Simulation summary

UO2(O2)·4H2O in #15 | r²SCAN+rVV10 | volume 9.4 Å³ per atom; vs measured: volume = 9.79 Å³/atom (diffraction)
titanium digermanide in #139 | r2SCAN | volume 16.1 Å³ per atom; vs measured: TiGe2 (Fddd): volume = 15.97 Å³/atom (diffraction)
ErGaO3 in Cmcm | r2SCAN | volume 10.6 Å³ per atom
BiRhTh in #216 | PBE | volume 26.4 Å³ per atom
FeCl2 in C2/m | r²SCAN+U | volume 22.9 Å³ per atom; vs measured: FeCl2 (R-3m): volume = 21.91 Å³/atom (diffraction)
GdLiS2 in #166 | r2SCAN | volume 20.9 Å³ per atom
MgPt(CN)2 in P63/mmc | r2SCAN | volume 12.1 Å³ per atom
BeF4Ge in #4 | HSE06+D3 | volume 14.0 Å³ per atom